Calculated properties

Formula	Space group	System	Method	Remark	Result	lab value
Ge11Si	P3m1, no. 156	-	PBE	-	G_VRH 45.96 GPa; VRH Young's modulus 110.3 GPa; elastic stiffness coefficient c11 128.3 GPa; elastic stiffness coefficient c12 32.64 GPa; elastic stiffness coefficient c13 20.24 GPa; elastic stiffness coefficient c33 147.5 GPa	-
MnB2	P6/mmm, no. 191	-3.6% biaxial strain in the (11-20) plane, other dimensions held	PBE	not the ground state	density of states within about 0.2 eV of the Fermi energy 0.296 states/eV per atom; mean Fermi speed 5.227 10⁵ m/s; spin polarization P close to the Fermi level -1.50 %; largest atomic spin magnetic moment 1.553 μB; strain energy 41.25 meV per atom; average in-plane stress (σxx + σyy)/2 (tensile > 0) -26.93 GPa	unstrained MnB2 (P6/mmm): ordered moment 2.6 μB (powder, for Mn, neutron diffraction)
In2PCl	P-6m2	-	HSE06@PBE	-	calculated band gap Eg 1.1 eV	-
MoSiC2	P-4m2, no. 115	+2% biaxial strain in the (001) plane	PBE	doubtful	strain energy 8.106 meV per atom	-
ordered In0.5Ga0.5As0.25Sb0.75	Pmm2, no. 25	-	r2SCAN	-	E_f -0.2 eV/atom	-
In2AlN3	P3m1, no. 156	-	HSE06@PBE	-	calculated band gap Eg 1.2 eV	-
kesterite Cu2ZnSnSe4	I-4	-1.5% uniaxial strain along [001]	PBE	-	mean atomic volume 24 Å³/atom	unstrained Cu2ZnSnSe4 (I-42m): volume 22.93 Å³/atom (diffraction)
pre-perovskite PbTiO3	-	+2% biaxial strain in the (110) plane, other dimensions held	PBEsol	-	hole effective mass (harmonic mean over directions) 1.078 m₀; strain energy 6.179 meV per atom; average in-plane stress (σxx + σyy)/2 (tensile > 0) 3.615 GPa	-
V2AgO4	I41/amd, no. 141	spins ferromagnetic	RPBE	doubtful: it includes the strain energy of another functional's geometry	E_f -1.6 eV/atom	-
Ir2Pd	I4/mmm, no. 139	-4.5% uniaxial strain along [001]	PET-MAD-S 1.6 (machine-learned potential)	-	mean atomic volume 14 Å³/atom	-
SiGe	Cm	-1% biaxial strain in the (010) plane	PBEsol	-	distance from silicon to the furthest atom in its first coordination sphere 2.405 angstrom; strain component in the direction normal to (010) 0.525 %	-
delafossite AgAlO2	R-3m, no. 166	-3.6% uniaxial strain along [0001]	PBEsol	-	lowest optical phonon frequency at Γ (imaginary shown as negative) 95.20 cm⁻¹	-
SiSn	Amm2	-	PET-OMat-S (machine-learned potential)	-	mean atomic volume 22 Å³/atom	-
AuAg2AsS4	P-42m, no. 111	-	MS2	doubtful	density of states within about 0.2 eV of the Fermi energy 0.198 states/eV per atom	-
K6ZnTe4	P63mc, no. 186	-	PBE	-	hole effective mass (harmonic mean over directions) 0.798 m₀; G_VRH 7.63 GPa; VRH Young's modulus 19.63 GPa; elastic stiffness coefficient c11 28.26 GPa; elastic stiffness coefficient c12 11.44 GPa	-
PbAl2S4	Cccm, no. 66	-2% biaxial strain in the (001) plane	PBEsol	-	conduction-band effective mass 0.47 m₀	-
PtGe	F-43m	on the lattice of SnGe	PBE	-	average nearest-neighbor distance ⟨dNN⟩ 2.687 angstrom; avg. NN distance at the Pt site (4 neighbors) 2.687 angstrom	-
CsCu3S2	P-3m1, no. 164	-1.5% uniaxial strain along [1-100]	PBE+D3+SOC	-	hole effective mass (harmonic mean over directions) 0.724 m₀	-
rocksalt BaTe	-	+3.6% uniaxial strain along [001]	HSE06	-	calculated smallest direct gap 2.546 eV	-
Sc2InAlN4	Pmmm	at 20 GPa	PBEsol	-	mean atomic volume 10 Å³/atom	-
GeBi2Te4	-	atomically thin sheet, +1.6% biaxial strain in its plane	r2SCAN	-	lowest optical phonon frequency at Γ (imaginary shown as negative) 24.63 cm⁻¹	-
SnSi6C7	R3m, no. 160	-	SevenNet-0+D3(BJ) (machine-learned potential)	-	lowest optical phonon frequency at Γ (imaginary shown as negative) 76.61 cm⁻¹	-
zincblende AlAs	-	-1.5% uniaxial strain along [111]	MACE-MPA-0 (machine-learned potential)	-	mean atomic volume 23 Å³/atom	unstrained AlAs (F-43m): volume 22.67 Å³/atom (diffraction)
CuBiF4	R-3m, no. 166	-	PBEsol+U	-	calculated smallest direct gap 2.737 eV	-
FeNbS4	-	atomically thin sheet	LDA	not the ground state	work function Φ 5.8 eV	-
Pt2NCl	P-4m2	-	revPBE	doubtful: it includes the strain energy of another functional's geometry	E_f 0.5 eV/atom	-
cubic SrTiO3	Pm-3m	+0.8% uniaxial strain along [111]	PBEsol	-	mean atomic volume 12 Å³/atom	unstrained SrTiO3 (Pm-3m): volume 11.85 Å³/atom (diffraction)
NbWS2Se2	-	atomically thin sheet, -0.75% biaxial strain in its plane	r2SCAN+rVV10	-	density of states within about 0.2 eV of the Fermi energy 0.491 states/eV per atom	-
YBaCuFeO5	P4mm, no. 99	+3% uniaxial strain along [001], other dimensions held	revPBE	-	density of states within about 0.2 eV of the Fermi energy 0.204 states/eV per atom; spin polarization P close to the Fermi level -14.61 %; largest atomic spin magnetic moment 3.180 μB	-
W2Mo2SeTe7	Pm	-	r2SCAN	-	density of states within about 0.4 eV of the Fermi energy 0.274 states/eV per atom	-
Ti3W3Al2C4	P-3m1, no. 164	-	PET-MAD-S 1.6 (machine-learned potential)	-	E_f -0.5 eV/atom	-
TaNbO5	P2/m	-1.5% biaxial strain in the (001) plane	PBEsol	-	conduction-band effective mass 0.52 m₀	-